First-principles data

Formula, Symmetry, Case, Theory, Remark, Highest zone-center phonon frequency [cm⁻¹], experiment
α-germanium telluride, R3m, -, RPBE, without LO-TO splitting, 148, "highest zone-centre phonon 122 cm⁻¹ (rhombohedral, A1 mode, Raman)"
FePtNi6, P4/mmm, -, PET-OMat-S (machine-learned potential), without LO-TO splitting, 273, -
zinc blende indium nitride, -, -, AM05+SOC, without LO-TO splitting, 448, "InN (F-43m): highest zone-centre phonon 457 cm⁻¹ (film, Raman scattering)"
RuFe4, Fmmm, -, MACE-MPA-0 (machine-learned potential), without LO-TO splitting, 267, -
TaP (tantalum phosphide), I4_1md, -, DFT-PBEsol, without LO-TO splitting, 410, "highest zone-centre phonon 411 cm⁻¹ (single crystal, Raman at room temperature)"
SnSi11, P3m1, -, SevenNet-l3i5 (machine-learned potential), without LO-TO splitting, 424, -
In2Ga3AlSb6, P3m1, -, PET-MAD-S 1.6 (machine-learned potential), without LO-TO splitting, 316, -
AlB2-type yttrium diboride, P6/mmm, -0.75% [1-100] uniaxial strain, DFT-PBEsol, without LO-TO splitting, 629, -
tetragonal strontium carbide, -, +1% [001] uniaxial strain, PET-OMat-S (machine-learned potential), without LO-TO splitting, 1843, unstrained SrC2 (I4/mmm): highest zone-centre phonon 1850 cm⁻¹ (powder)
NaLiClBr, R3m, -1.5% uniaxial strain along [0001], DFT-PBE, without LO-TO splitting, 289, -
PdNi3, Cmmm, -, PET-OMat-S (machine-learned potential), without LO-TO splitting, 288, -
Ba2PbSnO6, P4/mmm, -, SevenNet-0 (machine-learned potential), without LO-TO splitting, 593, -
Hg2Mg4Se5Te, P3m1, -, SevenNet-l3i5 (machine-learned potential), without LO-TO splitting, 271, -
SrTiO3 (STO), P4mm, -, DFT-r2SCAN, without LO-TO splitting, 550, "SrTiO3 (cubic perovskite, Pm-3m): highest zone-centre phonon 546 cm⁻¹ (earlier experimental reports)"
VCr, Pm-3m, -, DFT-PBEsol, without LO-TO splitting, 324, -
HfVS4, P-4m2, -, MACE-MPA-0 (machine-learned potential), doubtful; without LO-TO splitting, 306, -
Pb2ZrNbO6, P4mm, -, SevenNet-l3i5 (machine-learned potential), without LO-TO splitting, 634, -
Ga2PN, P-4m2, under 8 GPa pressure, DFT-PBE, without LO-TO splitting, 512, -
CsScF4, I-4m2, -, DFT (LDA), without LO-TO splitting, 604, -
Zn2PbSn, Pm, -, MACE-MPA-0 (machine-learned potential), doubtful; without LO-TO splitting, 132, -
Y2O2Se (yttrium oxyselenide), P-3m1, -2% [0001] uniaxial strain, DFT-PBE, without LO-TO splitting, 453, -
Hf2TaC3, P-3m1, -, PET-OMAD-S (machine-learned potential), without LO-TO splitting, 658, -
Sn2PbSi, P-4m2, -, DFT-r2SCAN, without LO-TO splitting, 306, -
ZrTiCo2Sb2, P-4m2, -, BLYP, without LO-TO splitting, 236, -
Mg3As2 (magnesium arsenide), Pn-3m, under biaxial strain of +0.8% in the (001) plane, PET-OMat-S+D3(BJ) (machine-learned potential), without LO-TO splitting, 360, -
TiTaSiGe, Pmmm, -, PET-OMat-S (machine-learned potential), without LO-TO splitting, 354, -
GaAs (gallium arsenide), -, [110]–[001] shear strain: +2.25%, GFN1-xTB (tight binding), without LO-TO splitting, 218, "unstrained GaAs (F-43m): highest zone-centre phonon 269.1 cm⁻¹ (polycrystal, 295 K, micro-Raman)"
GaBP2, P-6m2, -, rVV10, without LO-TO splitting, 585, -
AlGa5Se6, -, "free-standing 2D crystal, biaxially strained in plane by +1.5%", DFT-PBE, without LO-TO splitting, 374, -
ScYGaN3, C2/c, -, DFT-PBE, without LO-TO splitting, 614, -
cubic Laves phase SrPd2, Fd-3m, -, DFT-PBEsol, without LO-TO splitting, 221, -
MgCdAl4O8, F-43m, -, MACE-MPA-0 (machine-learned potential), without LO-TO splitting, 791, -